Crystal; Symmetry; Case; Functional; V/N [Å^3/atom]; expt.
HgZn7Te8; Pm, #6; (010) in-plane biaxial strain of +1.5%; DFT (PBEsol); 29.3; -
Hf4ZrN5; R-3m, #166; (010) in-plane biaxial strain of +1%; DFT (PBEsol); 11.6; -
TaNbP2; Imm2; -; LAK; 16.3; -
Sn4Ge2Se3Te3; P2/m, #10; P = 4 GPa; DFT-LDA; 24.9; -
Pt7NiGe2Si6; Pm, #6; under uniaxial strain of -0.8% in the [100] direction; DFT-LDA; 14.7; -
La2CoSnO6; P4/mmm, #123; -; PET-OMat-S (machine-learned potential); 13.1; -
M-YTaO4; C2/c; -; DFT-LDA; 11.7; YTaO4 (P2/c): volume = 12.22 Å³/atom (diffraction)
Sn4S5Se3; P3m1, #156; (0001) in-plane biaxial strain of -1.5%; PBE+D3(BJ); 23.2; -
Hf2Zr3N5; R-3m, #166; (0001) in-plane biaxial strain of -1.5%; PET-MAD-S 1.6 (machine-learned potential); 11.8; -
SiSn; Fmmm, #69; (010) in-plane biaxial strain of -1.2%; PET-OMat-S (machine-learned potential); 28.8; -
In7AlN8; Pm, #6; (001) in-plane biaxial strain of -1%; DFT (PBE); 15.1; -
MoSi2; Fm-3m; -; DFT-LDA; 16.0; MoSi2 (I4/mmm): volume = 13.42 Å³/atom (diffraction)
WMo; Cmmm, #65; (001) in-plane biaxial strain of -4.5%; DFT (PBE); 15.2; -
CSi9; I-4, #82; -; PET-OMat-S (machine-learned potential); 17.9; -
Mn7FeNi8; Fmmm, #69; -; PET-OMat-S (machine-learned potential); 12.3; -
MgFeO3; R-3; -; MACE-MPA-0 (machine-learned potential); 10.6; -
Sr2NiWO6; P4/mbm, #127; -; CHGNet 0.3.0 (machine-learned potential); 12.8; Sr2NiWO6 (I4/m): volume = 12.22 Å³/atom (diffraction)
Ti6NbN7; R-3m; -; DFT (PBE); 9.8; -
KMnTiO4; Pmc2_1, #26; -; PBE+U; 12.7; -
rock-salt CdS; -; -; r2SCAN+D3(BJ); 20.0; CdS (F-43m): volume = 24.81 Å³/atom (diffraction)
Si2GeSn; P3m1, #156; under uniaxial strain of +2.25% in the [11-20] direction; DFT-LDA; 23.8; -
Ge3SiC2; P3m1, #156; -; rVV10; 16.1; -
PbBi2Te4; I-4m2, #119; P = 3 GPa; GFN1-xTB (tight binding); 31.1; -
In2GaP2As; P3m1, #156; (10-10) in-plane biaxial strain of +3%; DFT (PBEsol); 25.5; -